Simulation summary

Formula & Space group & System & observed & Theory & Mean atomic volume [Å³ per atom] \\
\hline
Y$_3$Sc$_2$InN$_6$ & C2/m, no. 12 & - & - & TM & 13.3 \\
ordered Mg$_{0.5}$Hg$_{0.5}$Se$_{0.75}$S$_{0.25}$ & Pm, no. 6 & - & - & PBEsol & 26.6 \\
LaFBr$_2$ & P6$_3$/mmc, no. 194 & [11$\bar{2}$0] axis strained uniaxially by -1.5% & - & r2SCAN+D3(BJ) & 26.8 \\
Cu$_2$HgIn$_2$SeS$_4$ & Cm, no. 8 & - & - & PBEsol & 22.3 \\
Ca$_2$AgCd & Fm$\bar{3}$m, no. 225 & - & - & SevenNet-0 (machine-learned potential) & 27.2 \\
SbGa$_3$N$_2$As$_2$ & P3m1, no. 156 & - & - & MS-PBEl & 17.3 \\
HfSn$_2$Se$_6$ & P$\bar{3}$m1, no. 164 & - & - & HSE06+D3(BJ) & 24.4 \\
high-pressure clinoenstatite (MgSiO3) & C2/c & -2.25% biaxial strain in the (001) plane & unstrained MgSiO3 (Pbca): volume = 10.42 Å³/atom (diffraction) & PET-OMat-S (machine-learned potential) & 10.1 \\
CsNaMnTe$_2$ & I$\bar{4}$m2, no. 119 & - & - & r2SCAN+rVV10 & 34.8 \\
MgRhN & P4/mmm, no. 123 & - & - & SevenNet-l3i5 (machine-learned potential) & 12.5 \\
ZrCoZn & Cmcm & -0.8% uniaxial strain along [001] & - & HSE06 & 15.1 \\
ZrNiAl & P63/mmc & - & - & PET-OMat-S (machine-learned potential) & 15.9 \\
MoNb$_{2}$CN$_{2}$ & #38 & - & - & PET-MAD-S 1.6 (machine-learned potential) & 10.8 \\
NaH2N & P-421m & -0.5% biaxial strain in the (001) plane & unstrained NaH2N (Fddd): volume = 11.79 Å³/atom (diffraction) & r2SCAN+D3(BJ) & 9.2 \\
CsZnAs & P63/mmc & - & - & GAM & 34.1 \\
Ga2Al3N5 & Imm2 & at 10 GPa & - & PET-OMat-S (machine-learned potential) & 10.5 \\
InGaAl2Sb4 & Amm2 & - & - & PET-MAD-S 1.6 (machine-learned potential) & 30.7 \\
scandium sesquitelluride & C2/c, no. 15 & at 2 gigapascals & Sc2Te3 (Fddd) at ambient pressure: volume = 29.41 Å³/atom (298 K, diffraction) & HSE06 & 28.7 \\
Rb$_2$CdFCl$_3$ & Immm, no. 71 & - & - & r2SCAN+D3(BJ) & 27.1 \\
dilithium disulfide & P$\bar{6}$m2, no. 187 & - & - & HSE06 & 16.9 \\
boron monophosphide & Fm$\bar{3}$m, no. 225 & - & BP (F-43m): volume = 11.77 Å³/atom (diffraction) & PBEsol & 9.9 \\
SrPdAuSi2 & I-4m2 & -1.2% uniaxial strain along [110] & - & vdW-DF2 & 21.2 \\
2H β-gallium monoselenide & - & - & volume = 24.13 Å³/atom (diffraction) & r2SCAN+D4 & 24.8 \\
CsScS$_2$ & P6$_3$/mmc, no. 194 & [1$\bar{1}$00] axis strained uniaxially by -1.5% & - & r2SCAN & 25.7 \\
ordered Si$_{0.5}$Ge$_{0.5}$O$_2$ & I4$_1$/a, no. 88 & - & - & rVV10 & 11.4 \\
Cd2ZnSe3 & I-4m2 & at 1.5 GPa & - & vdW-DF3-opt1 & 25.3 \\
PtAl$_4$Si & P4/mmm, no. 123 & - & - & HSE12s & 17.3 \\
3R-molybdenum(IV) selenide & - & -1.2% equibiaxial strain in (0001) & - & vdW-DF-cx & 20.1 \\
Ge$_3$Pb$_3$C$_2$ & Cm, no. 8 & - & - & r2SCAN+SOC & 21.8 \\
B$_2$NP & R3m, no. 160 & +1.5% equibiaxial strain in (10$\bar{1}$0) & - & SevenNet-l3i5 (machine-learned potential) & 8.2 \\
ZrPtCu$_2$ & P4/mmm, no. 123 & - & - & PBEsol & 15.0 \\
ordered Cd$_{0.75}$Hg$_{0.25}$Se$_{0.5}$S$_{0.25}$Te$_{0.25}$ & Cm, no. 8 & - & - & LDA & 27.5 \\